Calculated properties

Cd5S2Se2Te [#160]; PET-MAD-S 1.6 (machine-learned potential); volume per atom 22.7 Å³ per atom
Mn3FeB2 [#42]; LDA; volume per atom 8.3 Å³ per atom
CdZn2In2O6 [R3m], at 10 GPa; HSE; volume per atom 12.7 Å³ per atom
Mo2TiHfSi4 [#6]; PET-MAD-S 1.6 (machine-learned potential) (remark: doubtful: it relaxed to a cell whose proportions differ from the given one's by over 8%); volume per atom 14.8 Å³ per atom
InGaAs2 [Cmmm]; r2SCAN-L; volume per atom 27.2 Å³ per atom
CdSr2O3 [#164]; r²SCAN; volume per atom 15.6 Å³ per atom
CaF2-type Al2Pt, [001] axis strained uniaxially by -2.4%; HSE12s; volume per atom 16.9 Å³ per atom [measured: unstrained Al2Pt (Fm-3m): volume 17.20 Å³/atom (diffraction)]
Rh2Al2Sn [P-3m1]; r²SCAN; volume per atom 16.7 Å³ per atom
Ba2SeSI2 [#5]; GGA-PBEsol; volume per atom 36.3 Å³ per atom
InRh2Fe [#123], at 3 gigapascals; GGA-PBEsol; volume per atom 14.4 Å³ per atom
In2Pb2STe4 [#164]; rVV10; volume per atom 32.2 Å³ per atom
HfS [#109], (001) plane strained biaxially by -2%; r2SCAN+SOC; volume per atom 16.6 Å³ per atom
ordered In0.8Ga0.2Sb [#44], (001) plane strained biaxially by -1.2%; r²SCAN; volume per atom 33.5 Å³ per atom
GaAuHf [#187]; SCAN+rVV10 (remark: doubtful: it relaxed to a cell whose proportions differ from the given one's by over 8%); volume per atom 17.5 Å³ per atom
WCl6 [R-3], at 2 GPa; rVV10; volume per atom 23.0 Å³ per atom [measured: WCl6 (R-3) at ambient pressure: volume 25.50 Å³/atom (diffraction)]
HfTe [#187], at 8 gigapascals; HSE12s; volume per atom 21.8 Å³ per atom